DFT results

ordered Zr0.5Ti0.5S2 (space group P-3m1), neutral sulfur interstitial (S_i), under +1% of biaxial strain in the (0001) plane, 24-atom cell / HSE06 / calculated widest gap near the Fermi level: 1.209 eV / calculated gap between filled and empty levels: 1.209 eV
FeCo4 (001) surface (space group C2/m), 5.3 Å film / EAM (force field) / surface energy: 2.21 J/m²
PbGe4C5 (space group R3m) / PET-OMat-S (machine-learned potential) / volume: 13.4 Å³ per atom
Ag2ZnSnO4 (space group P-3m1), Mg substituting for Ag, 12.5% Mg / PBEsol (remark: doubtful: the average over energy may be far from the value at the Fermi level itself, and can even change the other way) / density of states within about 0.4 eV of the Fermi level: 0.358 states/eV per atom
Y2Al3In3N8 (space group R-3m) / PET-OMAD-S+D3(BJ) (machine-learned potential) / elastic constant C44: 109.6 GPa / highest zone-centre vibration of the computed cell: 671.1 cm⁻¹ / Poisson's ratio (Hill average): 0.269 / longitudinal speed of sound in a polycrystal: 7.171 km/s / transverse speed of sound in a polycrystal: 4.033 km/s / elastic Debye temperature: 598.5 K
layered hexagonal aluminum nitride (space group P63/mmc), sulfur on the nitrogen site (SN), 1 in 24 / vdW-DF2 (remark: doubtful: it includes the strain energy of another functional's geometry) / substitution energy: 5.93 eV
Sc2Ni2In (100) surface (space group P4/mbm), 7.1 Å film / r2SCAN (remark: doubtful) / density of states within about 0.2 eV of the Fermi level: 0.613 states/eV per atom
Ba2ZrSnO6 (space group P4/mmm) / PBEsol / volume: 14.4 Å³ per atom
Pb3Se2Te (space group P-3m1), gallium on the lead site (GaPb) (next to 3 Se and 3 Te), under -1.5% of biaxial strain in the (0001) plane ({111} on the underlying cubic axes), 16.7% Ga / PBE0 (remark: doubtful) / net spin moment of the cell: 0.250 μB / largest spin moment on one atom: 0.058 μB
TaVN2 (100) surface (space group Imm2), 8.5 Å film / PBEsol / calculated band gap: 0.00 eV
In4Ga4As6SbP (space group Pm) / SevenNet-l3i5 (machine-learned potential) / shear modulus (Hill average): 24.59 GPa / Young's modulus (Hill average): 63.42 GPa / highest zone-centre vibration of the computed cell: 304.0 cm⁻¹ / energy of mixing from In2Ga2As3Sb and In2Ga2As3P in the R3m structure: -1.392 meV/atom / Poisson's ratio (Hill average): 0.289 / Vickers hardness (empirical estimate): 3.714 GPa
Zr4CrN5 (space group Immm), (010) surface, 4.5 Å film / PBEsol / density of states within about 0.2 eV of the Fermi level: 0.433 states/eV per atom / largest spin moment on one atom: 2.016 μB
SnO2, (001) film, about 8 Å thick / GLLB-SC / calculated band gap: 2.51 eV
anti-CdI2-type dititanium oxide / PW91 / density of states within about 0.2 eV of the Fermi level: 0.367 states/eV per atom / mean Fermi velocity: 3.740 10⁵ m/s
In2Al2N3As (space group Cm), (010) surface, 3.5 Å film / PBEsol / mean distance to the nearest neighbour: 1.938 Å / distance between the film's outermost nuclei: 4.547 Å / shortest distance between two atoms: 1.784 Å
BeZrB (space group P-6m2), scandium on the zirconium site (ScZr), 1 in 8 / r2SCAN / lattice constant a: 3.411 Å / lattice constant c: 3.505 Å / mean distance from the doped site to its 12 nearest neighbours: 2.651 Å / change in volume per atom: 0.164 %
ordered In0.4Ga0.6N (space group R3m), neutral gallium-on-indium antisite defect (GaIn) (site 1 of 2), 30-atom cell / PBEsol / mean outward shift of the defect site's first shell of neighbours: -0.158 Å / largest shift of a host atom: 0.177 Å
WSSe (space group Cm), freestanding sheet, 2 layers / HSE06@PBE / calculated smallest direct gap: 2.035 eV [lab value: WSSe (alloy, P63/mmc): optical gap 1.77 eV (1 layer, micro-photoluminescence peak)]
Co2NiSi6 (100) surface (space group I4/mmm), 7.5 Å film / PBEsol / work function: 5.08 eV
Ti2PtNiSi2 (space group Pmc21), neutral missing silicon atom (VSi) (site 2 of 2), 24-atom cell / LDA / calculated gap between filled and empty levels: 0.000 eV
platinum ditelluride, phosphorus on the tellurium site (PTe) in a sheet, 7.14% P / r2SCAN / height between the outermost atoms: 2.853 Å / mean distance from the doped site to its 3 nearest neighbours: 2.384 Å / change in area per atom: -0.966 %
diamond-cubic Ge (space group Fd-3m), (111) surface, 6.6 Å film, hydrogen-capped / PBEsol / ionization potential: 4.61 eV
ordered In0.8Ga0.2As (space group Cm), neutral arsenic-on-indium antisite defect (AsIn) (site 1 of 4), 30-atom cell / PBEsol / mean outward shift of the defect site's first shell of neighbours: -0.024 Å / largest shift of a host atom: 0.034 Å
Ga5BAs6 (space group Pmm2), neutral boron-on-arsenic antisite defect (BAs) (site 1 of 4), 24-atom cell, from the pure elements / PBEsol (remark: doubtful) / defect formation energy: 2.37 eV
SnGe3Si2N8 (space group Pm), aluminum on the germanium site (AlGe) (site 1 of 3), 11.1% Al / LDA / calculated widest gap near the Fermi level: 2.223 eV / calculated gap between filled and empty levels: 0.000 eV
MoSeTe (space group P-3m1), freestanding sheet, 4 layers / LDA / hole mass (harmonic mean over directions): 0.829 m_e
zinc-blende cadmium telluride (space group F-43m) / PBE / shear modulus (Hill average): 13.33 GPa / Young's modulus (Hill average): 35.53 GPa / elastic constant C11: 46.25 GPa / elastic constant C12: 29.98 GPa / elastic constant C44: 18.56 GPa / Poisson's ratio (Hill average): 0.333 [lab value: shear modulus 14.2 GPa, Young's modulus 36.5 GPa, C11 53.3 GPa (single crystal, 293 K, ultrasonic), C12 36.81 GPa (zincblende, 298 K), C44 20.95 GPa (zincblende), Poisson's ratio 0.41 (zincblende)]
HfZrGeTiO8 (space group P2) / MACE-MPA-0 (machine-learned potential) / shear modulus (Hill average): 45.87 GPa / Young's modulus (Hill average): 126.1 GPa / highest zone-centre vibration of the computed cell: 771.1 cm⁻¹ / energy of mixing from HfZr2TiO8 and HfGe2TiO8 in the C222 structure: 5.890 meV/atom
CsCd4As3 (space group P4/mmm), rubidium on the cesium site (RbCs), 1 in 4 / PET-MAD-S 1.6+D3(BJ) (machine-learned potential) / substitution energy: 0.21 eV
CdGeBr2Cl4, freestanding sheet / HSEsol (remark: doubtful: it includes the strain energy of another functional's geometry) / energy of mixing from CdGeBr6 and CdGeCl6 as such sheets: 2.285 meV/atom
O3-type sodium chromium disulfide (11-20) surface, 7.1 Å film / LAK (remark: doubtful: it includes the strain energy of another functional's geometry) / surface energy: 0.91 J/m²
niccolite (nickel arsenide) / revPBE / density of states within about 0.4 eV of the Fermi level: 0.609 states/eV per atom